Simulation summary

hexagonal Cu3Al (space group #194) | rSCAN | N(E) within ~0.2 eV of E_F: 0.303 states/eV per atom
hexagonal TiVC2 (space group #194) | BLYP | N(E) within ~0.2 eV of E_F: 0.722 states/eV per atom
W2VMoC4 (space group R3m), on the lattice of Ti2VMoC4 | PBEsol | N(E) within ~0.2 eV of E_F: 0.530 states/eV per atom
cubic TaRu3B (space group #221) | r2SCAN+rVV10 | N(E) within ~0.2 eV of E_F: 0.253 states/eV per atom
PtZnSi (space group P4/nmm) | HSE03+SOC | N(E) within ~0.2 eV of E_F: 0.331 states/eV per atom
orthorhombic GeSi3C3Sn (space group #38) | HISS | N(E) within ~0.2 eV of E_F: 0.027 states/eV per atom | Voigt–Reuss–Hill shear modulus: 120.4 GPa | polycrystalline Young's modulus (Hill): 289.3 GPa | isotropic Poisson ratio (VRH): 0.201 | empirically estimated Vickers hardness: 18.18 GPa | polycrystalline P-wave velocity: 8.269 km s⁻¹
beta-tungsten monoboride (space group #63) | MS-B86bl | N(E) within ~0.2 eV of E_F: 0.390 states/eV per atom | average Fermi velocity: 6.826 10⁵ m/s
hexagonal CaIrAs (space group #187) | PBEsol+SOC | N(E) within ~0.2 eV of E_F: 0.694 states/eV per atom | average Fermi velocity: 4.562 10⁵ m/s
SrCaAuAg (space group F-43m) | LDA | N(E) within ~0.2 eV of E_F: 0.670 states/eV per atom | average Fermi velocity: 6.237 10⁵ m/s
hexagonal HfCuZn (space group #187) | PBEsol | N(E) within ~0.2 eV of E_F: 0.668 states/eV per atom | average Fermi velocity: 4.622 10⁵ m/s | direction-averaged Drude plasma frequency: 5.360 eV | in-plane Drude plasma frequency: 4.189 eV | unscreened plasma frequency along c: 7.149 eV | direction-averaged resistivity scaling figure of merit (ρ_0λ): 8.910 10⁻¹⁶ Ω m²
rhombohedral BaLuTe2 (space group #166) | LDA | N(E) within ~0.2 eV of E_F: 0.425 states/eV per atom | average Fermi velocity: 6.090 10⁵ m/s
trigonal Ge3C (space group #156), biaxially strained by -2.4% in the (10-10) plane | LDA | N(E) within ~0.2 eV of E_F: 0.217 states/eV per atom | average Fermi velocity: 4.462 10⁵ m/s | strain energy per atom: 12.92 meV/atom | average in-plane stress (σ_xx + σ_yy)/2 (tensile > 0): -5.154 GPa
CrB3 (space group R-3m) | PBEsol (remark: doubtful: the average over energy may be far from the value at the Fermi level itself, and can even change the other way) | N(E) within ~0.2 eV of E_F: 0.192 states/eV per atom
tetragonal BaRhCoP2 (space group #119) | WC | N(E) within ~0.2 eV of E_F: 0.834 states/eV per atom
tetragonal Ta5Cu (space group #123) | PBEsol | N(E) within ~0.2 eV of E_F: 1.020 states/eV per atom | direction-averaged Drude plasma frequency: 5.800 eV | in-plane Drude plasma frequency: 6.497 eV | unscreened plasma frequency along c: 4.062 eV | direction-averaged resistivity scaling figure of merit (ρ_0λ): 7.145 10⁻¹⁶ Ω m² | ρλ figure of merit for basal-plane transport: 5.754 10⁻¹⁶ Ω m²
monoclinic Mn2Fe (space group #15) | PBEsol | N(E) within ~0.2 eV of E_F: 1.080 states/eV per atom | Voigt–Reuss–Hill shear modulus: 173.8 GPa | polycrystalline Young's modulus (Hill): 440.8 GPa | isotropic Poisson ratio (VRH): 0.268 | polycrystalline P-wave velocity: 7.786 km s⁻¹ | transverse acoustic velocity v_T in polycrystalline form: 4.381 km s⁻¹
hexagonal YPd2Al3 (space group #191), biaxially strained by -1.5% in the (10-10) plane | PBEsol | N(E) within ~0.2 eV of E_F: 0.421 states/eV per atom | strain energy per atom: 6.529 meV/atom | average in-plane stress (σ_xx + σ_yy)/2 (tensile > 0): -3.978 GPa
NbN (space group Cm), on the lattice of WN | PBEsol | N(E) within ~0.2 eV of E_F: 0.292 states/eV per atom | average Fermi velocity: 3.283 10⁵ m/s | direction-averaged Drude plasma frequency: 2.845 eV | direction-averaged resistivity scaling figure of merit (ρ_0λ): 24.25 10⁻¹⁶ Ω m² [expt.: NbN (Fm-3m): plasma energy = 9.15 eV (film, Drude-Lorentz fit to a published dielectric function)]
tetragonal Co4Rh (space group #87), +2% equibiaxial strain in (001), other strain components zero | HSE06 | N(E) within ~0.2 eV of E_F: 0.503 states/eV per atom | DOS spin polarization near E_F: -53.25 % | largest atomic spin magnetic moment: 2.121 Bohr magnetons | strain energy per atom: 9.305 meV/atom | average in-plane stress (σ_xx + σ_yy)/2 (tensile > 0): 5.656 GPa
tetragonal ScPtAg2 (space group #123), at 10 gigapascals | AM05 | N(E) within ~0.2 eV of E_F: 0.662 states/eV per atom | average Fermi velocity: 4.236 10⁵ m/s
tetragonal Ti2Ge (space group #140) | r2SCAN | N(E) within ~0.2 eV of E_F: 0.463 states/eV per atom
Ni3N (space group P6322) | PBEsol+SOC | N(E) within ~0.2 eV of E_F: 0.607 states/eV per atom
tetragonal HfTiZnGa (space group #119) | MS1 | N(E) within ~0.2 eV of E_F: 0.734 states/eV per atom | average Fermi velocity: 3.557 10⁵ m/s
orthorhombic NbNiAl2 (space group #59) | BLYP | N(E) within ~0.2 eV of E_F: 0.597 states/eV per atom
tetragonal ZrRhAl2 (space group #123) | LDA | N(E) within ~0.2 eV of E_F: 0.607 states/eV per atom | average Fermi velocity: 4.384 10⁵ m/s
cubic Mn2CoSn (space group #216), biaxially strained by -1% in the (111) plane | PBEsol (remark: doubtful) | N(E) within ~0.2 eV of E_F: 1.035 states/eV per atom | average Fermi velocity: 1.028 10⁵ m/s | DOS spin polarization near E_F: 88.21 % | largest atomic spin magnetic moment: 2.917 Bohr magnetons | strain energy per atom: 2.589 meV/atom | average in-plane stress (σ_xx + σ_yy)/2 (tensile > 0): -3.435 GPa
hexagonal Ta2V3N5 (space group #187) | HSE06 | N(E) within ~0.2 eV of E_F: 0.040 states/eV per atom
rhombohedral BaBiO3 (space group R-3), +2.25% biaxial strain in the (11-20) plane | LDA | N(E) within ~0.2 eV of E_F: 0.069 states/eV per atom | average in-plane stress (σ_xx + σ_yy)/2 (tensile > 0): 2.429 GPa
tetragonal NbPd2Al (space group #123), at 8 gigapascals | r2SCAN | N(E) within ~0.2 eV of E_F: 0.543 states/eV per atom | average Fermi velocity: 5.037 10⁵ m/s
tetragonal NbCo2Cu (space group #123) | LDA | N(E) within ~0.2 eV of E_F: 0.199 states/eV per atom | average Fermi velocity: 4.231 10⁵ m/s
tetragonal Mn2IrGe (space group #123) | PBEsol | N(E) within ~0.2 eV of E_F: 0.583 states/eV per atom | average Fermi velocity: 3.037 10⁵ m/s | DOS spin polarization near E_F: -41.31 % | Voigt–Reuss–Hill shear modulus: 102.4 GPa | polycrystalline Young's modulus (Hill): 266.9 GPa | elastic tensor component C11: 319.4 GPa
tetragonal BaIrGe3 (space group #107) | MS2 | N(E) within ~0.2 eV of E_F: 0.353 states/eV per atom